DFT results

Formula & Space group & System & experiment & Theory & Remark & Result \\
\hline
tetragonal AlAu$_{2}$MgCa & I$\bar{4}$m2 & - & - & DFT (r2SCAN) & - & interband part of Im ε(ω) at a photon energy of 0.5 eV 87; interband part of Im ε(ω) at a photon energy of 0.75 eV 31; interband part of Im ε(ω) at a photon energy of 1 eV 37; interband part of Im ε(ω) at a photon energy of 1.25 eV 29; interband part of Im ε(ω) at a photon energy of 1.5 eV 24; interband part of Im ε(ω) at a photon energy of 2 eV 8.0 \\
orthorhombic SrEuO$_{4}$B & Pnma & Mössbauer signal from 151Eu nuclei & - & DFT (r2SCAN) & - & Eu isomer shift δ (vs. EuF$_{3}$) 1.3 mm/s \\
monoclinic SrP$_{2}$O$_{6}$ (strontium metaphosphate) & P2$_{1}$/c & - & SrP2O6 (amorphous): optical gap = 6.8 eV (VUV transmission edge) & DFT (r2SCAN) & - & r2SCAN E$_{g}$ w/o SOC 6.32 eV \\
monoclinic Al$_{4}$InAgSe$_{8}$ & C2 & - & - & r²SCAN+rVV10 shifted to the HSE06 gap & - & theoretical optical absorption onset relative to E$_{g}$ 0.62 eV; lowest photon energy with direct absorption coefficient α$_{dir}$ ≥ 10 μm⁻¹ 3.57 eV; α at 589 nm (direct transitions only) 0.51 per μm; ideal solar cell efficiency η (thickness L = 0.5 μm, direct absorption) 14.6 % \\
orthorhombic Fe$_{6}$Ba$_{2}$O$_{11}$ & Pnnm & - & - & r²SCAN+U & - & largest local spin moment inside an integration sphere 3.99 μB; mean spin-splitting energy over the uppermost 1 eV of the occupied bands 0.002 eV; average spin splitting in the lowest 1 eV of unoccupied states 0.001 eV; total energy of the lowest non-AM ordering minus that of the lowest AM ordering 15 meV per magnetic atom \\
Sr2NiH5 & I4mm & - & - & hybrid DFT (HSE06) & - & theoretical band gap 0.94 eV \\
triclinic C$_{15}$H$_{12}$F$_{2}$O$_{2}$ & P$\bar{1}$ & - & - & r²SCAN+rVV10 & - & G-modulus 4.3 GPa; elastic modulus 11.5 GPa; negative ratio of transverse to axial strain 0.35; D$_{calc}$ 1.47 g/cc; B 12.1 GPa; universal anisotropy factor A$_{U}$ 4.0 \\
Ba3AsBr2 & Immm, orthorhombic & - & - & r²SCAN+rVV10 & - & n(Br 4p) per atom summed over filled states 5.7; band center ε_4p − E$_{F}$ of occupied Br states -6.25 eV \\
cubic IrMn$_{4}$Nb & F$\bar{4}$3m & - & - & DFT (r2SCAN) & - & Mn-projected spin moment magnitude from a calculation with spin-orbit coupling 2.94 μB; Ir-projected spin moment magnitude from a calculation with spin-orbit coupling 0.21 μB \\
tetragonal In$_{4}$AsS$_{3}$ & I4/mmm & - & - & DFT (r2SCAN) & - & band center ε_4p − E$_{F}$ of occupied As states -3.52 eV; n(S 3p) per atom summed over filled states 4.6; band center ε_3p − E$_{F}$ of occupied S states -4.19 eV \\
Y2Bi2O7 & P21 & - & - & DFT (r2SCAN) & - & energy separation ΔE to the next valence band 0.00 eV \\
tetragonal Mg$_{2}$CuF$_{6}$ & P4$_{2}$/mnm & - & - & r²SCAN+U & - & minimum copper–fluorine bond distance d$_{min}$ 1.94 Å; minimum magnesium–fluorine bond distance d$_{min}$ 1.94 Å \\
Cs2LiCmI6 & Fm-3m & - & - & r²SCAN+rVV10 & - & highest pure quadrupole resonance frequency of iodine 69.0 MHz \\
tetragonal Al$_{2}$GeS & I$\bar{4}$2d & - & - & DFT (r2SCAN) & - & K$_{0}$ 69 GPa \\
BaLaMg4Pt2 & Amm2 & - & - & DFT (r2SCAN) & - & hyperbolic spectral bandwidth Δ(ħω) 0.00 eV; average interband contribution to Im(ε) in the 800–2500 nm range 34 \\
orthorhombic Ag$_{5}$SbSe$_{4}$ & Immm & - & - & DFT (r2SCAN) & - & minimum silver–selenium bond distance d$_{min}$ 2.67 Å; minimum antimony–selenium bond distance d$_{min}$ 2.89 Å \\
hexagonal BiSc$_{4}$P$_{3}$ & P6$_{3}$/mmc & - & - & DFT (r2SCAN) & - & interband part of Im ε(ω) at a photon energy of 3 eV 13; interband part of Im ε(ω) at a photon energy of 5 eV 8.5 \\
GdYO2Te & I4mm & - & - & DFT (r2SCAN) & - & ⟨V$_{Bader}$⟩(Gd) 16.0 Å³; ⟨V$_{Bader}$⟩(Y) 14.0 Å³; ⟨V$_{Bader}$⟩(O) 13.1 Å³; ⟨V$_{Bader}$⟩(Te) 41.2 Å³ \\
monoclinic CePbTl$_{2}$Se$_{4}$ & P2/m & - & - & r²SCAN+rVV10 shifted to the HSE06 gap & - & RI (long-wavelength limit) 3.18; optical permittivity ε$_{opt}$ 10.1; optical constant n at 589 nm 3.42; birefringence in the long-wavelength limit 0.062; Δn(589 nm) 0.113; lowest photon energy with direct absorption coefficient α$_{dir}$ ≥ 1 μm⁻¹ 1.09 eV \\
tetragonal IrRhSrB$_{2}$ & I$\bar{4}$m2 & - & - & DFT (r2SCAN) & metallic, and in good metals electrons carry most of the heat & ratio of bulk modulus to shear modulus 1.49; longitudinal acoustic velocity 4.91 km s⁻¹; transverse sound velocity 2.92 km s⁻¹; Debye velocity 3.23 km s⁻¹; Debye characteristic temperature 381 K; κ$_{min}$ 0.94 W/(m K) \\
tetragonal NiFeTa$_{4}$ & P4/mcc & - & - & DFT (r2SCAN) & - & μ$_{0M}$ 0.099 T; spin polarization of the density of states at the Fermi level -1 % \\
tetragonal BiBaTe$_{2}$F & P4/nmm & - & - & r²SCAN+rVV10 & - & band-gap shift per unit pressure -43.2 meV/GPa; theoretical ∂E$_{g}$/∂(ln V) 1.83 eV; theoretical derivative of the smallest direct gap with respect to ln V 1.21 eV; B 42.4 GPa \\
monoclinic CdRb$_{3}$B$_{5}$O$_{10}$ & P2$_{1}$/c & - & - & DFT (r2SCAN) & - & ratio of bulk modulus to shear modulus 3.38; longitudinal acoustic velocity 3.60 km s⁻¹; transverse sound velocity 1.66 km s⁻¹; Debye velocity 1.87 km s⁻¹; Debye characteristic temperature 225 K; κ$_{min}$ 0.63 W/(m K) \\
Ba7PtAu4 & Cm & - & - & DFT (r2SCAN) & - & n(Ba 5p) per atom summed over filled states 6.0; band center ε_5p − E$_{F}$ of occupied Ba states -14.32 eV; n(Pt 5d) per atom summed over filled states 9.5; band center ε_5d − E$_{F}$ of occupied Pt states -2.89 eV; n(Au 5d) per atom summed over filled states 9.9; band center ε_5d − E$_{F}$ of occupied Au states -4.67 eV \\
YAg3Al2 & Cmcm & - & - & DFT (r2SCAN) & - & heat of formation -0.23 eV atom⁻¹ \\
orthorhombic Li$_{3}$TaO$_{4}$ (lithium orthotantalate) & Pmn2$_{1}$ & - & Li3TaO4 (alloy, Fm-3m): band gap = 4.65 eV & DFT (r2SCAN) & - & r2SCAN E$_{g}$ w/o SOC 6.04 eV \\
orthorhombic PtK$_{2}$TeS & Imm2 & - & - & r²SCAN+rVV10 & - & energy separation ΔE to the next valence band 0.24 eV \\
monoclinic MgPtCm$_{2}$O$_{6}$ & P2$_{1}$/c & - & - & DFT (r2SCAN) & - & minimum platinum–oxygen bond distance d$_{min}$ 2.02 Å; minimum magnesium–oxygen bond distance d$_{min}$ 2.05 Å; shortest Cm–O bond length 2.32 Å \\
AuIrS4 & P2/m & - & - & DFT (r2SCAN) & - & effective mass of electrons 0.54 m0 \\
Mg7Au & Fm-3m & - & - & DFT (r2SCAN) & - & DOS at the Fermi level (SOC included) 0.45 per eV per atom \\
orthorhombic V$_{3}$O$_{4}$F$_{2}$ & Pmn2$_{1}$ & - & - & hybrid DFT (HSE06) & - & theoretical minimum direct band gap 1.69 eV \\
triclinic C$_{3}$H$_{9}$Li$_{2}$NO$_{7}$S & P$\bar{1}$ & - & - & r²SCAN+rVV10 & - & stiffness matrix element C$_{24}$ 5.0 GPa; stiffness matrix element C$_{25}$ -0.4 GPa; stiffness matrix element C$_{26}$ 2.7 GPa; stiffness matrix element C$_{34}$ 8.0 GPa; stiffness matrix element C$_{35}$ 2.8 GPa; stiffness matrix element C$_{36}$ 2.8 GPa \\